formula	symmetry	case	method	remark	result	expt.
LaCd3As3	Ama2	neutral vacancy on the Cd sublattice	r²SCAN	-	vacancy-induced change in total magnetic moment 0.00 μ_B	-
AgCuGeTe3 (101) surface	P2_1/m	-	the study of adsorption in HSE06+D4 (starting from r2SCAN+rVV10's structures)	-	adsorption energy ΔE_H calculated with HSE06+D4 0.17 eV; E_ads of CO (HSE06+D4) -0.25 eV; HSE06-D4 adsorption energy of H relative to that of CO 0.42 eV	-
Ge5Si11	P1	-	r²SCAN	-	shear modulus 65 GPa; elastic modulus (E) 158 GPa	-
Ga2SiS	I-42d	-	an optimally tuned hybrid with spin-orbit coupling	-	calculated band gap 2.1 eV	-
BeSiAsP	Cc	-	r²SCAN	-	V/N 18 Å³ per atom	-
Sr2Zn3O5	Immm	-	HSE	-	Nv*K* (electrons, HSE06) 1; HSE06 electron effective mass along the lightest direction 0.33 m_e; HSE06 electron effective mass along the heaviest direction 0.38 m_e; minimum vertical separation between the two lowest conduction bands near the CBM (HSE06) 2.56 eV; assured Fermi surface complexity factor for electrons from HSE06 1; assured electron density-of-states effective mass (HSE06) 0.34 m_e	-
Y3FeGe3	C2/m	-	r²SCAN	-	largest local moment 2.59 μ_B; Js 0.00 T; abs((N_↑ − N_↓)/(N_↑ + N_↓)) at EF 0.00 %; energy by which FM order is favored over the best competing order -90 meV per magnetic atom	-
Ti6C3N2H	C2/m	-	r²SCAN	-	density ρ 4.94 g/cm³; decomposition energy (negative if stable) -10 meV/atom; cohesive energy Ec 6.55 eV per atom; N(EF) 0.33 per eV per atom	-
NiGe(BO3)2	R-3	-	r2SCAN+U (on a learned potential's structures, which DFT didn't relax again where its forces were small, with any size correction from that potential's own relaxations)	-	Em(V_O) along the lowest-barrier path 1.33 eV	-
TbCuW2O8	P-1	interstitial H	the study of a defect (r2SCAN, against HSE06's band edges, with one trapped carrier's self-interaction removed)	-	formation energy of the defect with the Fermi level at mid-gap, under growth conditions that favour it 0.93 eV	-
MgZr2N3	Pnma	interstitial Cl atom	r²SCAN	with the framework broken	binding energy of a single interstitial Cl atom -4.97 eV	-
GaAlAsP	R3m	-	G0W0 with spin-orbit coupling	-	calculated band gap 2.1 eV	-
AgBiS2	R-3m	-	optB86b-vdW	-	V/N 22 Å³ per atom	AgBiS2 (P-3m1): volume 22.79 Å³/atom (diffraction)
TiV2O4	P-1	-	r2SCAN+U	-	density ρ 4.75 g/cm³; decomposition energy (negative if stable) 51 meV/atom	-
stannite Cu2CdGeTe4	-	-	HSE	-	calculated band gap 0.8 eV	-
FeCoSi2	P2_1	-	r²SCAN	-	net magnetic moment μ 0.3 μB/atom	-
orthorhombic BaZn2As2	-	-	HSE	-	calculated smallest direct band-gap energy Eg,dir 0.78 eV; calculated Eg (with SOC) 0.71 eV	BaZn2As2 (tetragonal ThCr2Si2-type (beta), I4/mmm): band gap 0.23 eV (ceramic, four-probe dc conductivity)
Sn11ReO24	Pmmm	-	r²SCAN	-	largest local moment 1.49 μ_B; Js 0.00 T; energy by which FM order is favored over the best competing order -7 meV per magnetic atom	-
calcium ferrite-type NaScTiO4	-	-	the study of doping limits (r2SCAN+rVV10, against HSE06's band edges)	-	VBM-referenced Fermi energy at the hole-doping limit 2.30 eV; n-type doping limit (E_CBM − EF) 0.49 eV; lower of the n-type and p-type doping limits 0.49 eV	-
Cs2Hg3Se4 (001) surface	Ibam	-	r2SCAN+rVV10	-	γ_surf 0.3 J/m²	-
ZnAl2O4 spinel (100) surface	-	-	the study of adsorption in HSE06+D4 (starting from r2SCAN's structures)	-	adsorption energy ΔE_F calculated with HSE06+D4 1.249 eV	-
CaIn2O4	Fd-3m	-	r²SCAN	-	density ρ 5.55 g/cm³; decomposition energy (negative if stable) 15 meV/atom; cohesive energy Ec 4.84 eV per atom	-
CeB6	Pm-3m	-	r²SCAN	the magnetic order is undecided	largest local moment 0.95 μ_B; Js 0.00 T; abs((N_↑ − N_↓)/(N_↑ + N_↓)) at EF 0.00 %	ordered moment 0.7 μB (CaB6 type, for Ce, 1.3 K)
SrYBiSe4	P2/m	-	the study of doping limits (r2SCAN+rVV10, against HSE06's band edges)	-	n-type doping limit (E_CBM − EF) 0.63 eV; VBM-referenced Fermi energy at the hole-doping limit 0.53 eV; larger of the n-type and p-type doping limits 0.63 eV	-